DFT results

PBEsol run on ordered In0.25Al0.75P0.5As0.5 (space group R3m), (0001) in-plane biaxial strain of +2% finished: total (electronic + ionic) dielectric constant = 12.2
MACE-MPA-0 (machine-learned potential) run on Mo2Ru3Ag3 (space group Amm2) finished: Voigt–Reuss–Hill shear modulus = 47.39 GPa, Young's modulus E in the Hill approximation = 128.9 GPa, polycrystalline Poisson's ratio ν (Hill average) = 0.359, aggregate compressional wave velocity VP = 4.465 km/s, vt (polycrystal) = 2.091 km/s, Debye temperature from elastic constants = 280.0 K
PBEsol+U run on YZnSbO (space group R-3m) finished: N(E) within ~0.2 eV of EF = 0.140 states/eV per atom
PET-MAD-S 1.6 (machine-learned potential) run on Cu3AlS4 (space group I-42m), under uniaxial strain of +2.25% in the [001] direction finished: atomic volume = 17.9 Å^3/atom
r2SCAN run on Ag2ScGaSSe3 (space group P1) finished: atomic volume = 25.3 Å^3/atom
PBEsol run on ordered Sn0.25Ge0.5Si0.25O2 (space group C2/m) finished: lowest optical phonon frequency at Γ (imaginary shown as negative) = 154.0 cm-1, mean clamped-ion dielectric constant = 4.285, average lattice thermal conductivity at 300 K = 16.70 W/m·K, mean κ_lat of the monoisotopic crystal at T = 300 K = 17.17 W/m·K, n_avg (long-wavelength limit, mean over directions) = 2.070
HISS run on VWMo2Si8 (space group P4/mmm) finished: lowest optical phonon frequency at Γ (imaginary shown as negative) = 117.5 cm-1
r2SCAN run on zinc-blende beryllium oxide (remark: without LO-TO splitting) finished: highest phonon wavenumber at q = 0 (without LO–TO splitting) = 726 cm-1 [expt.: BeO (bromellite, P63mc): highest zone-centre phonon 1097 cm⁻¹ (Raman)]
r2SCAN+D3(BJ)-ATM run on SrLaAg2Ga2 (space group P-3m1), under uniaxial strain of +1.2% in the [11-20] direction finished: atomic volume = 24.7 Å^3/atom
HISS run on ordered Ba0.5Sr0.5AgSb0.75As0.25 (space group Cm) finished: calculated band gap = 0.68 eV
r2SCAN run on GeTiO3 (space group R-3) finished: mass density = 3.890 g/cm^3, ⟨dNN⟩ = 1.923 angstrom, lattice constant a = 4.987 angstrom, average Ge-site bond length (6 nearest neighbors) = 2.696 angstrom
HSE06 run on ScSb2S4Br (space group C2/m) finished: formation energy from the elements = -0.93 eV per atom
HSE06 run on LiSrCuF6 (space group P312), under uniaxial strain of +1.5% in the [1-100] direction finished: largest single-site spin moment (m_max) = 1.313 μ_B, E_strain = 0.545 meV atom⁻¹, uniaxial stress (tension positive) = 0.874 GPa
mBEEF run on Lu3N2 (space group P-3m1) finished: formation energy from the elements = -1.49 eV per atom
HSE06 run on VSb2 (vanadium diantimonide) (space group I4/mcm) (remark: without LO-TO splitting) finished: highest phonon wavenumber at q = 0 (without LO–TO splitting) = 263 cm-1
HSEsol run on Zr2Ta2AgAu (space group P4mm) finished: N(E) within ~0.4 eV of EF = 0.671 states/eV per atom
PET-MAD-S 1.6 (machine-learned potential) run on Ag6AsPS8 (space group Pm) finished: atomic volume = 21.8 Å^3/atom
rVV10 run on GeSiC3 (space group R-3m) finished: C33 = 494.7 GPa, C44 = 131.9 GPa, polycrystalline Poisson's ratio ν (Hill average) = 0.205, theoretical Vickers hardness (Hv, empirical model) = 20.93 GPa, aggregate compressional wave velocity VP = 9.357 km/s, vt (polycrystal) = 5.699 km/s
PBEsol run on CaLaRuNi (space group Amm2) finished: formation energy from the elements = -0.06 eV per atom
MACE-MPA-0 (machine-learned potential) run on Cu2HgGeS2Te2 (space group Fmm2) finished: formation energy from the elements = -0.19 eV per atom
r2SCAN-L run on ZrAuGa (space group F-43m) finished: atomic volume = 20.7 Å^3/atom
LDA run on TlGa4AlP6 (space group P3m1) finished: atomic volume = 21.0 Å^3/atom
PBEsol run on BaMgZrSe4 (space group P4/nbm), (001) in-plane biaxial strain of +1.6% finished: total (electronic + ionic) dielectric constant = 8.6
r2SCAN run on ZrCoZnIn (space group F-43m) finished: atomic volume = 16.1 Å^3/atom
TASK run on β-Ga2O3 (space group C2/m), -2% biaxial strain in the (001) plane finished: calculated band gap = 4.29 eV [expt.: unstrained Ga2O3 (C2/m): band gap 4.85 eV (300 K)]
HSE06 run on ordered Cd0.6Zn0.4Se0.8Te0.2 (space group Cm), at 4 GPa finished: lowest optical phonon frequency at Γ (imaginary shown as negative) = 34.02 cm-1
PBEsol run on TiPt5 (space group Cmmm) finished: atomic volume = 14.9 Å^3/atom
PET-OMat-S (machine-learned potential) run on ordered Ta0.5Nb0.5Pt2Al3 (space group I4/mmm) finished: Voigt–Reuss–Hill shear modulus = 48.02 GPa, Young's modulus E in the Hill approximation = 128.8 GPa, C11 = 195.6 GPa, C12 = 125.0 GPa, C13 = 122.9 GPa, C33 = 132.2 GPa
HSE06 run on VB2 (space group R-3m), +1.6% uniaxial strain along [0001] finished: atomic volume = 8.2 Å^3/atom [expt.: unstrained VB2 (P6/mmm): volume 7.93 Å³/atom (295 K, diffraction)]
PBEsol run on LiCd2InTe3Se (space group Cm) finished: atomic volume = 31.5 Å^3/atom
r2SCAN run on Ti2CuPd5 (space group I4/mmm) finished: mass density = 9.893 g/cm^3, ⟨dNN⟩ = 2.721 angstrom, lattice constant a = 5.547 angstrom, lattice parameter c = 7.542 angstrom, average distance between Pd and its 12 nearest neighbours = 2.738 angstrom, average distance between Cu and its 12 nearest neighbours = 2.738 angstrom
PBEsol+D3+SOC run on ordered MgS0.5Se0.5 (space group R-3m) finished: calculated lowest direct bandgap = 2.535 eV